Computed values

When a Ba2 H3 I1(11-20) slab [#164] (film thickness 6.7 Å) is calculated with r2SCAN, the electron affinity is 0.90 eV.
We ran PET-OMAD-S (machine-learned potential) on C1 Si3 Sn1 [#8] and found that its shear modulus (Hill average) is 26.39 GPa, its Young's modulus (Hill average) is 71.75 GPa, its Poisson's ratio (Hill average) is 0.359, its longitudinal speed of sound in a polycrystal is 5.429 km/s, its transverse speed of sound in a polycrystal is 2.543 km/s and its elastic Debye temperature is 328.3 K.
We ran PBEsol on the Sc-Zr-Ni-Ga compound ScZrNi₄Ga₂ [#38] and found that its density of states within about 0.4 eV of the Fermi level is 0.633 states/eV per atom.
When Y substituting for Sc (5-fold site) in scandium zinc oxide Sc₂Zn₂O₅ [#160] (1 of 8 replaced) is calculated with HSE06, the substitution energy is 1.25 eV.
We ran optB86b-vdW on CaRhFeAsP [C2] and found that its calculated band gap is 0.00 eV.
When the rubidium lithium zinc oxide RbLiZnO₂ [#12] is calculated with PBEsol, the transverse speed of sound in a polycrystal is 2.561 km/s and the elastic Debye temperature is 357.2 K.
When the sodium beryllium antimonide NaBeSb [#194] is calculated with PBEsol, the volume is 22.7 Å³/atom. As measured, it has a volume of 23.10 Å³/atom (diffraction).
When Au substituting for Rh in Mg-Rh-Cu compound Mg₄RhCu₃ [#123] (1 of 4 replaced) is calculated with AM05, the density of states within about 0.4 eV of the Fermi level is 0.361 states/eV per atom.